PET-MAD-S 1.6 (machine-learned potential) gives Sr<sub>3</sub>MgPtO<sub>6</sub> (strontium magnesium platinum oxide) (space group R-3c) (under uniaxial strain of -1.6% in the [1-100] direction) an E<sub>strained</sub> − E<sub>unstrained</sub> of 1.837 meV per atom and a uniaxial stress (tension positive) of -2.703 GPa.
PET-OMAD-S (machine-learned potential) predicts that ZrSiC<sub>2</sub> (space group R3m) (remark: doubtful: the cell is unstable against strain in DFT) has a C<sub>44</sub> of 23.76 GPa, a ν<sub>H</sub> of 0.347, an aggregate compressional wave velocity V<sub>P</sub> of 7.191 km s⁻¹, a polycrystalline transverse sound velocity of 3.482 km s⁻¹ and a θ<sub>D</sub>^el of 492.8 K.
HSE06@PBE predicts that CdZn<sub>5</sub>S<sub>6</sub> (cadmium zinc sulfide) (space group P3m1) (pressure: 0.5 GPa) has a theoretical energy gap of 2.7 eV.
PBE+U predicts that EuOs4P12 (space group Im-3) has a V/N of 16 Å³ per atom.
r2SCAN predicts that ZrVC2 (space group P4/mmm) (+3% biaxial strain in the (001) plane, other dimensions held) has a density of states at the Fermi energy of 0.508 states/eV per atom, a Fermi-surface average of v<sub>F</sub> of 3.976 10⁵ m/s, an E<sub>strained</sub> − E<sub>unstrained</sub> of 35.01 meV per atom and an avg. in-plane stress (+ = tension) of 15.70 GPa.
PBE predicts that Pt4GeSi3 (space group Pm) (-1% uniaxial strain along [010]) has a first-shell Pt bond distance (max.) of 3.052 Å and an average transverse strain of 0.391 %.
PBEsol predicts that LaScP (lanthanum scandium phosphide) (space group I4/mmm) has a density of 5.268 g/cm3, an average nearest-neighbor distance ⟨d<sub>NN</sub>⟩ of 2.879 Å, a unit-cell parameter a of 4.170 Å, a unit-cell parameter c of 15.58 Å and an average P-site bond length (9 nearest neighbors) of 2.962 Å.
PBE gives a sheet of TaWS<sub>4</sub> (tantalum tungsten sulfide) (uniaxial ΔL/L<sub>0</sub> = -0.75% along the in-plane direction orthogonal to a shortest lattice vector) an E<sub>vac</sub> − E<sub>F</sub> of 5.8 eV.
r2SCAN gives the La-Tl compound La<sub>3</sub>Tl (space group Pm-3m) a DOS near E<sub>F</sub> (about ±0.2 eV) of 1.316 states/eV per atom and a Fermi-surface average of v<sub>F</sub> of 2.984 10⁵ m/s.
PBE gives Cu<sub>2</sub>ZnSnO<sub>4</sub> (copper zinc tin oxide) (space group P-3m1) ((0001) plane strained biaxially by -0.8%) (remark: doubtful: the smearing may have much effect on the result) a magnetization M of 0.0 Bohr magnetons per atom.
PET-OMat-S (machine-learned potential) predicts that Ba<sub>3</sub>SnTi<sub>2</sub>O<sub>9</sub> (barium tin titanium oxide) (space group P4/mmm) (under uniaxial strain of -1.6% in the [001] direction) has an E<sub>strained</sub> − E<sub>unstrained</sub> of 2.491 meV per atom and a uniaxial stress (tension positive) of -3.720 GPa.
CHGNet 0.3.0+D3(BJ) (machine-learned potential) gives sodium ferrite (space group C2/m) ((001) plane strained biaxially by +2%) (remark: doubtful) a V/N of 11 Å³ per atom. In the lab, unstrained NaFeO2 (Pna21) shows a volume of 13.60 Å³/atom (diffraction).
PBEsol predicts that Sc<sub>2</sub>O<sub>2</sub>Se (space group I4/mmm) (pressure: 3 GPa) has a unit-cell parameter a of 3.562 Å, a unit-cell parameter c of 11.10 Å, a density of 4.737 g/cm3, an average nearest-neighbor distance ⟨d<sub>NN</sub>⟩ of 2.256 Å, a shortest Sc–neighbor distance in the first coordination shell of 2.052 Å and a first-shell Sc bond distance (max.) of 2.052 Å.
GW (G0W0@PBE) predicts that lutetium oxyiodide (space group P4/nmm) (remark: doubtful) has a theoretical energy gap of 4.5 eV.
LAK predicts that the Co-Ag compound CoAg (space group R-3m) has a magnetization M of 0.9 Bohr magnetons per atom.
MACE-MPA-0 (machine-learned potential) gives KAlHf<sub>2</sub>O<sub>6</sub> (potassium aluminum hafnium oxide) (space group P4/mmm) a V/N of 14 Å³ per atom.